Calculated properties

CaAgSbO4 (I-4), on the lattice of CaAgAsO4
functional: DFT (r2SCAN)
remark: without LO-TO splitting
highest phonon wavenumber at q = 0 (without LO–TO splitting): 751 cm^-1

A15 V3Ga (Pm-3n), +5.4% shear strain between [110] and [001]
functional: HISS
remark: doubtful: the cells may differ in a second way, such as a distortion that only some of them made, so their differences needn't come from the stated change; without LO-TO splitting
highest phonon wavenumber at q = 0 (without LO–TO splitting): 311 cm^-1

Sb2 Se2 Te1 (R3m, rhombohedral)
functional: r²SCAN+D3(BJ)
remark: without LO-TO splitting
highest phonon wavenumber at q = 0 (without LO–TO splitting): 196 cm^-1

Au2ZnSnS3Te (Cm), on the lattice of Au2CdSnS3Te
functional: PET-MAD-S 1.6 (machine-learned potential)
remark: without LO-TO splitting
highest phonon wavenumber at q = 0 (without LO–TO splitting): 325 cm^-1

Cu3 Sn1 (I4/mmm, tetragonal)
functional: hybrid DFT (HSE06)
remark: without LO-TO splitting
highest phonon wavenumber at q = 0 (without LO–TO splitting): 194 cm^-1

Ag1 Sb1 Sr1 (P63/mmc, hexagonal)
functional: DFT (r2SCAN)
remark: without LO-TO splitting
highest phonon wavenumber at q = 0 (without LO–TO splitting): 156 cm^-1

In5Ga2P5As2 (R3m), -1.5% biaxial strain in the (0001) plane
functional: DFT (r2SCAN)
remark: without LO-TO splitting
highest phonon wavenumber at q = 0 (without LO–TO splitting): 372 cm^-1

silver gallium selenide (P-4m2, tetragonal)
functional: DFT (r2SCAN)
remark: without LO-TO splitting
highest phonon wavenumber at q = 0 (without LO–TO splitting): 266 cm^-1
lab value: AgGaSe2 (I-42d): highest zone-centre phonon = 252.1 cm⁻¹ (polarised infrared spectroscopy)